Calculated properties

GGA-PBE run on δ-NbNi3, biaxial ε∥ = -3%, (001) plane finished: calculated band gap = 0.00 eV
HSE06 run on InAlSb2 (P3m1) finished: calculated band gap = 0.94 eV
GGA-PBEsol run on In2HfSiO7 (Cm) finished: calculated band gap = 2.72 eV
PBE+D3(BJ) run on ordered SnS1.75Se0.25 (P3m1), [0001] axis strained uniaxially by +1.5% finished: calculated band gap = 0.55 eV
PBE+D3(BJ) run on InP3O9 (Cc), biaxial ε∥ = +1.6%, (001) plane finished: calculated band gap = 4.13 eV [measured: unstrained InP3O9 (phase not stated): band gap = 5.6 eV]
HSEsol run on Pb3Ti2SnO9 (P4/mmm), at 3 GPa finished: calculated band gap = 2.88 eV
PBE+D3 run on K2SeO (P63mc) finished: calculated band gap = 0.99 eV
LDA (VWN) run on WMoIrPt (Pmm2), -2% uniaxial strain along [001] finished: calculated band gap = 0.00 eV
revPBE run on PtTe2, isolated sheet finished: calculated band gap = 0.77 eV
GGA-PBE run on CoFe2O4 (Fd-3m), (001) biaxial strain, ε∥ = -3%, ε⊥ = 0 finished: calculated band gap = 0.00 eV
HSE06@PBE run on ordered Hg0.25Zn0.75S (P3m1), biaxial ε∥ = -0.75%, (0001) plane finished: calculated band gap = 1.71 eV
HSE06@PBE run on SiMoN2H4 (Amm2) finished: calculated band gap = 2.60 eV
GW (G0W0 from PBE) run on InGa2AlSb4 (Pmm2), at 6 GPa finished: calculated band gap = 1.14 eV
r²SCAN run on MgTiO3 (R-3c), at 3 GPa finished: calculated band gap = 2.88 eV [measured: MgTiO3 (R-3) at ambient pressure: band gap = 3.7 eV (298 K)]
revPBE run on monoclinic ZrO2 (P21/c) finished: calculated band gap = 3.70 eV [measured: band gap = 5.5 eV]
PBE0+D4+SOC run on S (P3_121) finished: calculated band gap = 3.73 eV [measured: S (Fddd): band gap = 2.65 eV (direct)]
rev-vdW-DF2 run on Mg2SnGeO4 (Cm) finished: calculated band gap = 1.21 eV
HSE06 run on SrTiO3 (Pm-3m), lattice fixed to that of SrMnO3 finished: calculated band gap = 3.54 eV [measured: unstrained SrTiO3 (cubic perovskite, Pm-3m): band gap = 3.25 eV]
HSE06@PBE run on MgZnO2 (Pmc21), +1.6% uniaxial strain along [100] finished: calculated band gap = 3.83 eV [measured: MgZnO2 (alloy, P63mc): band gap = 4.5 eV (film)]
HSE06@PBE run on Sb2Se3, isolated sheet finished: calculated band gap = 1.30 eV
BLYP run on SrPt2As2 (P4/nmm) finished: calculated band gap = 0.00 eV [measured: band gap = 0 eV (CaBe2Ge2 type, a metal, no gap)]
GW (G0W0 from PBEsol) run on HfZrSi2N4O2 (P1) finished: calculated band gap = 4.46 eV
GGA-PBE run on Cd3ZnS3Se (P3m1) finished: calculated band gap = 1.07 eV
HSE06@PBE run on GeY2S4 (I-4m2) finished: calculated band gap = 1.89 eV